In₂Ag₂GeSe₆ in Cc, lattice parameters and atomic positions from r2SCAN+rVV10 by DD-RSH-CAM with spin-orbit coupling => calculated band gap 1.70 eV [expt.: optical gap 1.55 eV (single crystal, 300 K)]
LiCa3OsO6 in R-3c by DFT-PBE => lattice constant a 9.332 Å, lattice constant c 10.824 Å [expt.: a = 9.274, c = 10.78 Å (290 K, diffraction)]
Ga₂SrO₄ in P2₁/c by PBE+D3 => volume 14.5 Å³ per atom [expt.: volume 14.42 Å³/atom (diffraction)]
Fe₂As in P4/nmm by revTPSS (remark: in its own antiferromagnetic order) => net magnetic moment 0.00 μB per atom